DFT results

At the PBEsol level, La substituting for Sr in Sr2TiNbO6 [I4/m] (1 in 6) shows an a-axis length of 5.576 Å, a lattice constant c of 7.956 Å, an average distance from the dopant site to its 12 nearest neighbors of 2.774 Å and a relative variation of the volume per atom of 0.214 %.

According to PBE, B2 NiAl [Pm-3m] has an a-axis length of 2.893 Å, a mass density of 5.877 g/cm3, a mean distance to the closest neighbouring atom of 2.505 Å and an average distance d_avg from Ni to the 8 nearest atoms of 2.505 Å. When it is measured, a = 2.88 Å (CsCl type, 298 K) and the density is 5.86 g/cm³.

According to r2SCAN, ordered Hf0.5Zr0.5TaO4 [Pm] has an a-axis length of 5.396 Å, a length of lattice vector b of 3.300 Å and a lattice constant c of 7.798 Å.

At the PBEsol level, a zinc-for-aluminum substitution (Zn_Al) (4-fold site) in AlVC2 [P3m1] ((0001) biaxial strain ε_∥ = +2% (ordered-cell indexing), 12.5% Zn) shows an a-axis length of 3.465 Å, a lattice constant c of 8.253 Å, an average distance from the dopant site to its 4 nearest neighbors of 2.133 Å and a relative variation of the volume per atom of -0.232 %.

According to PBEsol, ordered Hf0.5Ti0.5O2 [Pc] has an a-axis length of 4.841 Å, a length of lattice vector b of 5.268 Å, a lattice constant c of 4.976 Å, a mass density of 7.630 g/cm3, a mean distance to the closest neighbouring atom of 1.917 Å and a conventional unit-cell parameter β of 95.19 degrees. Measurements on Hf0.5Ti0.5O2 (Pbcn) find a density of 7.21 g/cm³.

According to PBE, GeSSe [Cc] has an a-axis length of 8.356 Å, a length of lattice vector b of 8.415 Å, a lattice constant c of 6.168 Å and a conventional unit-cell parameter β of 130.6 degrees.

At the r2SCAN level, w-BN [P63mc] shows an a-axis length of 2.544 Å, a lattice constant c of 4.208 Å, a mass density of 3.495 g/cm3, a mean distance to the closest neighbouring atom of 1.561 Å and a minimum interatomic distance of 1.561 Å. Measurements on it find a = 2.55, c = 4.215 Å (wurtzite (B4), X-ray powder diffraction) and a density of 3.487 g/cm³ (wurtzite).

At the r2SCAN level, a cobalt-for-nickel substitution (Co_Ni) in TiNiSi4 [P4/mmm] (substituted fraction x = 1/4) shows an a-axis length of 3.561 Å, a lattice constant c of 6.888 Å, an average distance from the dopant site to its 8 nearest neighbors of 2.313 Å and a relative variation of the volume per atom of -0.041 %.

At the PBEsol level, a (110) surface slab of TiO2 (thickness ≈ 12 Å) shows an a-axis length of 5.331 Å, a length of lattice vector b of 9.552 Å, a mean distance to the closest neighbouring atom of 1.864 Å and a thickness d from the bottommost to the topmost atom of 10.96 Å.

At the PBE+D3(BJ) level, WSeTe [P-3m1] shows an a-axis length of 3.382 Å, a lattice constant c of 13.25 Å, a mass density of 9.879 g/cm3, a mean distance to the closest neighbouring atom of 2.601 Å and an average spacing between adjacent layers of 6.626 Å.

According to PBE, InGa2Al3N6 [P3m1] has an a-axis length of 3.225 Å and a lattice constant c of 15.80 Å.

According to PBE, wurtzite GaAs [P63mc] has an a-axis length of 4.066 Å, a lattice constant c of 6.699 Å, a mass density of 5.008 g/cm3, a mean distance to the closest neighbouring atom of 2.494 Å and a minimum interatomic distance of 2.494 Å. When it is measured, a = 3.989, c = 6.564 Å (powder). When GaAs (zincblende, F-43m) is measured, the density is 5.316 g/cm³ (300 K).

According to r2SCAN, gamma-HMnO2 [P21/c] has an a-axis length of 5.286 Å, a length of lattice vector b of 5.272 Å and a lattice constant c of 5.328 Å. Measurements on it find a = 5.3, b = 5.278, c = 5.307 Å (on the paper's own axes).

According to PBEsol, a sulfur-for-selenium substitution (S_Se) in NaInSe2 [R-3m] (substituted fraction x = 1/14) has an a-axis length of 3.955 Å, a lattice constant c of 20.81 Å, an average distance from the dopant site to its 6 nearest neighbors of 2.810 Å and a relative variation of the volume per atom of -0.917 %.

According to PBE+D3(BJ), BiSbSeTe2 [Cm] has an a-axis length of 7.349 Å, a length of lattice vector b of 4.244 Å, a lattice constant c of 10.11 Å, a mass density of 7.218 g/cm3, a mean distance to the closest neighbouring atom of 3.016 Å and an average distance d_avg from Se to the 6 nearest atoms of 3.039 Å.

According to PBEsol, a bismuth-for-titanium substitution (Bi_Ti) (site 1 of 3) in Ti3NbCN3 [R3m] (substituted fraction x = 1/12) has an a-axis length of 3.067 Å, a lattice constant c of 30.02 Å, an average distance from the dopant site to its 6 nearest neighbors of 2.297 Å and a relative variation of the volume per atom of 4.450 %.